In2BiP in I-42d by DFT-HSE06 -> calculated band gap 0.00 eV
quartz-type boron arsenate in P3121 by DFT-HSE06 -> calculated band gap 6.57 eV
BaBi2Nb2O9 in I4/mmm by HSEsol -> calculated band gap 2.86 eV; vs observed: band gap = 3.2 eV (powder, UV-visible absorption)
Ca3Sn2N2 in I4/mmm by DFT-HSE06 -> calculated band gap 0.00 eV
VRh4Pt4 in I4/mmm by DFT-r2SCAN -> calculated band gap 0.00 eV
LaPtBr in P-3m1 by DFT-r2SCAN -> calculated band gap 1.41 eV
Rb2BaO2 in P21/c by DFT-HSE06 -> calculated band gap 2.78 eV
PbCu2O2 in C2/c by r2SCANh -> calculated band gap 1.57 eV; vs observed: band gap = 1.7 eV (powder, optical measurement)